First-principles data

At the SCAN level, the strontium ruthenium selenide Sr2RuSe4 (space group I4/mmm, #139) shows a computed energy gap of 0.00 eV.
At the r²SCAN level, PbCO3 (space group R32, #155) (on the lattice of BaCO3) shows a computed energy gap of 3.23 eV. As measured, unstrained PbCO3 (Pnma) has a band gap of 4.4 eV.
At the GLLB-SC level, Sr2GeF8 (space group C2/m, #12) shows a computed energy gap of 9.39 eV.
At the LDA level, intermetallic PdCu (space group Pmmn, #59) (on the lattice of PdAg) shows a computed energy gap of 0.00 eV. In experiments on unstrained PdCu (Pm-3m), the band gap is 0 eV (metallic, no gap).